Within DFT (PBE), the lithium scandium iron oxide LiScFe2O4 (space group P4/mmm, no. 123) is found to have a lattice parameter a of 3.759 angstrom, a c-axis length of 5.793 angstrom, a mass density of 4.615 g/cm³, an average nearest-neighbor distance of 2.004 angstrom, a min. Fe–1NN distance of 1.881 angstrom and a maximum first-shell bond length around iron of 1.881 angstrom.
the potassium lithium germanide K3LiGe4 (space group Pnma, no. 62) was studied in DFT (PBEsol), where its lattice parameter a equals 7.635 angstrom, its lattice parameter b equals 9.748 angstrom, its c-axis length equals 12.33 angstrom, its mass density equals 3.003 g/cm³ and its average nearest-neighbor distance equals 2.892 angstrom.
Within DFT (PBE), hcp aluminium is found to have a lattice parameter a of 2.857 angstrom, a c-axis length of 4.703 angstrom, a mass density of 2.695 g/cm³, an average nearest-neighbor distance of 2.857 angstrom, a min. Al–1NN distance of 2.857 angstrom and a maximum first-shell bond length around aluminum of 2.872 angstrom. Measurements on Al (Fm-3m) find a density of 2.6989 g/cm³ (99.996% pure).
A 2D sheet of tungsten molybdenum selenide WMoSe4 (in-plane uniaxial ε = +2.4%, ⊥ shortest lattice translation) was studied in DFT (PBEsol), where its lattice parameter a equals 3.255 angstrom, its lattice parameter b equals 5.799 angstrom, its average nearest-neighbor distance equals 2.520 angstrom, its thickness between the outermost atoms equals 3.314 angstrom, its min. W–1NN distance equals 2.522 angstrom and its maximum first-shell bond length around tungsten equals 2.534 angstrom.
NaMnH3 (space group Pm-3m) (-0.75% biaxial strain in the (111) plane) was studied in DFT (PBEsol) (remark: not the ground state), where its lattice parameter a equals 3.680 angstrom, its mass density equals 2.698 g/cm³, its average nearest-neighbor distance equals 1.990 angstrom, its min. H–1NN distance equals 1.840 angstrom, its maximum first-shell bond length around hydrogen equals 1.840 angstrom and its (111) out-of-plane strain equals 0.445 %.
Within DFT (PBE), the gallium scandium nitride Ga2ScN3 (space group P63mc, no. 186) ([11-20] axis strained uniaxially by +0.8%) is found to have a lattice parameter a of 3.317 angstrom, a c-axis length of 15.98 angstrom, a mass density of 4.912 g/cm³, an average nearest-neighbor distance of 1.993 angstrom, a min. Ga–1NN distance of 1.966 angstrom and a maximum first-shell bond length around gallium of 2.017 angstrom.
Within DFT (PBEsol), the cobalt palladium boride Co3PdB2 (space group Fmm2, no. 42) ([001] axis strained uniaxially by -3%) is found to have a lattice parameter a of 4.379 angstrom, a lattice parameter b of 7.259 angstrom, a c-axis length of 6.895 angstrom, a mass density of 9.239 g/cm³, an average nearest-neighbor distance of 2.132 angstrom and a min. Co–1NN distance of 2.104 angstrom.
Within DFT (PBE), the cesium lead tin bromide CsPbSnBr5 (space group Fmmm, no. 69) is found to have a lattice parameter a of 12.13 angstrom, a lattice parameter b of 12.16 angstrom, a c-axis length of 16.16 angstrom, a mass density of 4.780 g/cm³ and an average nearest-neighbor distance of 3.005 angstrom.
the Mn-Cu-Zn compound Mn3CuZn4 (space group Im-3m, no. 229) (under biaxial strain of -2% in the (111) plane) was studied in DFT (PBE), where its lattice parameter a equals 5.941 angstrom, its mass density equals 7.763 g/cm³, its average nearest-neighbor distance equals 2.557 angstrom, its min. Zn–1NN distance equals 2.557 angstrom and its maximum first-shell bond length around zinc equals 2.617 angstrom.
the silver cobalt oxide AgCo7O8 (space group R-3m, no. 166) ([0001] axis strained uniaxially by +1.5%) was studied in DFT (PBE), where its lattice parameter a equals 5.844 angstrom, its c-axis length equals 15.85 angstrom, its mass density equals 6.892 g/cm³, its average nearest-neighbor distance equals 2.024 angstrom, its min. Ag–1NN distance equals 2.378 angstrom and its maximum first-shell bond length around silver equals 2.378 angstrom.
YFeGe2O7 (space group C2/m) was studied in PBE+U, where its lattice parameter a equals 10.84 angstrom, its lattice parameter b equals 8.685 angstrom, its c-axis length equals 6.729 angstrom and its lattice angle β of the conventional cell equals 117.0 deg.
Within DFT (r2SCAN), actinium dihydride (space group Fm-3m, no. 225) is found to have a lattice parameter a of 5.919 angstrom, a mass density of 7.336 g/cm³, an average nearest-neighbor distance of 2.563 angstrom, a min. Ac–1NN distance of 2.563 angstrom and a maximum first-shell bond length around actinium of 2.563 angstrom. Experimentally, it has a = 5.67 Å (CaF2 type, composition AcH2+x, x not established, X-ray diffraction) and a density of 8.35 g/cm³ (fcc).
ZrCdO2Br2 (space group P4mm, no. 99) (pressurized to 2 GPa) was studied in PBE+D3(BJ), where its lattice parameter a equals 3.668 angstrom, its c-axis length equals 8.063 angstrom, its mass density equals 6.053 g/cm³, its average nearest-neighbor distance equals 2.425 angstrom, its min. Zr–1NN distance equals 2.041 angstrom and its maximum first-shell bond length around zirconium equals 2.041 angstrom.
Sc3BPb (space group Pm-3m, no. 221) was studied in DFT (PBEsol), where its lattice parameter a equals 4.626 angstrom, its mass density equals 5.920 g/cm³ and its average nearest-neighbor distance equals 2.504 angstrom. When Sc3BPb (Pm-3m) is measured, a = 4.622 Å (antiperovskite).
Within DFT (PBE), 33R-SiC (space group R3m) is found to have a lattice parameter a of 3.095 angstrom, a c-axis length of 83.53 angstrom, a mass density of 3.171 g/cm³, an average nearest-neighbor distance of 1.895 angstrom, a min. C–1NN distance of 1.894 angstrom and a maximum first-shell bond length around carbon of 1.904 angstrom. When it is measured, a = 3.08, c = 83.1 Å (33R). When SiC (6H, P63mc) is measured, the density is 3.22 g/cm³ (ceramic, commercial pressure-densified, proprietary additives).
hexagonal dicobalt germanide (pressurized to 10 GPa) was studied in DFT (r2SCAN), where its lattice parameter a equals 3.910 angstrom, its c-axis length equals 4.864 angstrom, its mass density equals 9.827 g/cm³, its average nearest-neighbor distance equals 2.315 angstrom, its min. Ge–1NN distance equals 2.257 angstrom and its maximum first-shell bond length around germanium equals 2.564 angstrom. Experimentally, Co2Ge (P63/mmc) at ambient pressure has a = 3.914, c = 5.004 Å (X-ray diffraction). Experimentally, Co2Ge (hexagonal, P63/mmc) at ambient pressure has a density of 8.91 g/cm³.
the titanium vanadium molybdenum nitride Ti4V3MoN4 (space group Pmm2, no. 25) (under biaxial strain of +3% in the (010) plane) was studied in DFT (PBEsol), where its lattice parameter a equals 4.044 angstrom, its lattice parameter b equals 4.132 angstrom, its c-axis length equals 8.776 angstrom, its mass density equals 5.620 g/cm³, its average nearest-neighbor distance equals 2.000 angstrom and its min. N–1NN distance equals 1.953 angstrom.
wurtzite zinc telluride (space group P63mc, no. 186) was studied in DFT (PBEsol), where its lattice parameter a equals 4.280 angstrom, its c-axis length equals 7.046 angstrom, its mass density equals 5.732 g/cm³, its average nearest-neighbor distance equals 2.627 angstrom and its minimum pair distance r_min around Zn sites equals 2.627 angstrom. As measured, it has a = 4.31, c = 7.09 Å (hexagonal high-temperature form, high-temperature form, above 430 C). As measured, ZnTe (cubic, F-43m) has a density of 5.636 g/cm³ (single crystal, 298 K).
GaGe2SbTe5 (space group P3m1, no. 156) (under biaxial strain of -0.75% in the (0001) plane) was studied in rVV10, where its lattice parameter a equals 4.244 angstrom, its c-axis length equals 17.17 angstrom, its mass density equals 6.043 g/cm³, its average nearest-neighbor distance equals 2.957 angstrom, its min. Ge–1NN distance equals 2.952 angstrom and its maximum first-shell bond length around germanium equals 3.088 angstrom.
the tungsten rhenium oxide WReO6 (space group P4/mmm, no. 123) was studied in DFT (PBE), where its lattice parameter a equals 3.814 angstrom, its c-axis length equals 7.631 angstrom, its mass density equals 6.973 g/cm³, its average nearest-neighbor distance equals 1.899 angstrom, its min. O–1NN distance equals 1.887 angstrom and its maximum first-shell bond length around oxygen equals 1.928 angstrom.
Within DFT (PBE), technetium mononitride (space group Pm-3m, no. 221) (pressurized to 3 GPa) is found to have a lattice parameter a of 4.019 angstrom, a mass density of 8.586 g/cm³, an average nearest-neighbor distance of 2.010 angstrom, a min. Tc–1NN distance of 2.010 angstrom, a maximum first-shell bond length around technetium of 2.010 angstrom and a ΔV/V0 of -0.894 %.
Within DFT (PBEsol), TiNi4GeO8 (space group F-43m, no. 216) (remark: not the ground state) is found to have a lattice parameter a of 8.233 angstrom, a mass density of 5.752 g/cm³ and an average nearest-neighbor distance of 1.878 angstrom.
Within DFT (PBEsol), NaAgH2O2 (space group Pma2) (+1.2% biaxial strain in the (010) plane) is found to have a lattice parameter a of 6.313 angstrom, a lattice parameter b of 6.608 angstrom, a c-axis length of 2.972 angstrom, a mass density of 4.417 g/cm³, an average nearest-neighbor distance of 1.404 angstrom and a min. O–1NN distance of 0.984 angstrom.
Within DFT (PBEsol), copper cobalt tin selenide (space group Fmm2, no. 42) ([001] axis strained uniaxially by -1.5%) is found to have a lattice parameter a of 7.959 angstrom, a lattice parameter b of 8.023 angstrom, a c-axis length of 10.89 angstrom, a mass density of 5.928 g/cm³, an average nearest-neighbor distance of 2.367 angstrom and a min. Sn–1NN distance of 2.634 angstrom. In the lab, unstrained Cu2CoSnSe4 (tetragonal, I-42m) shows a density of 5.66 g/cm³ (calculated from X-ray cell).